Computed values

We ran PBE on hexagonal LaCl3 (P63/m) (-2.4% biaxial strain in the (0001) plane) and found that its static εr is 10.1. In experiments on unstrained LaCl3 (hexagonal, P63/m), the static permittivity is 9.66 (single crystal, along c, 293 K, IR reststrahlen reflection fit). We ran r²SCAN on TaSiC2 (P3m1) (remark: doubtful: it includes the strain energy of another functional's geometry) and found that its heat of formation is -0.13 eV per atom. We ran PET-OMat-S (machine-learned potential) on Au₂CuClBr₂ (#156) and found that its heat of formation is -0.03 eV per atom. We ran PET-OMat-S (machine-learned potential) on Ge3SSeTe (P3m1) and found that its lowest q = 0 optical phonon frequency ν_opt (minus sign if imaginary) is 49.50 cm⁻¹. We ran r²SCAN on C15 SrIr₂ and found that its atomic volume is 19.1 Å^3/atom. We ran PBE on ScY₂AlO₆ (#146) (remark: doubtful: it includes the strain energy of another functional's geometry) and found that its heat of formation is -3.29 eV per atom. When TiO₂ (#180) (biaxially strained by -1.5% in the (112̄0) plane) is calculated with PBEsol, the lattice strain perpendicular to the (112̄0) planes is 1.968 %. When AlB₃N₄ (#187) (at 1.5 GPa) is calculated with PBE0, the calculated minimum direct band gap is 4.148 eV. We ran HSE06 on Mg₄CdS₅ (#119) and found that its calculated band-gap energy is 3.83 eV. When Hg₅S₃Se₂ (#119) is calculated with PET-OMAD-S (machine-learned potential), the heat of formation is -0.19 eV per atom. When Hf₂PtNiGe₂ (#115) (biaxially strained by -1% in the (001) plane) is calculated with r2SCAN0, the calculated band-gap energy is 1.23 eV. When ZnBi₂TiO₆ (#99) is calculated with LDA, the calculated minimum direct band gap is 2.205 eV. We ran PBE+U on NaMnNbO4 (P4322) and found that its highest spin magnetic moment among all atomic sites is 4.590 Bohr magnetons. When Ti₃MoCN₃ (#38) (biaxially strained by -2% in the (001) plane) is calculated with PBEsol, the DOS within ~0.2 eV of EF is 0.323 states/eV per atom, the energy difference ΔE with respect to the unstrained lattice is 18.87 meV atom⁻¹ and the mean in-plane stress (negative in compression) is -16.11 GPa. When Pd₃Au (#221) (in the Cu₃Au lattice) is calculated with LDA (remark: doubtful), the DOS within ~0.2 eV of EF is 1.027 states/eV per atom. We ran PET-OMat-S (machine-learned potential) on CsCl-type TiRu (at 10 GPa) and found that its atomic volume is 14.0 Å^3/atom. In experiments on TiRu (Pm-3m) at ambient pressure, the volume is 14.42 Å³/atom (diffraction).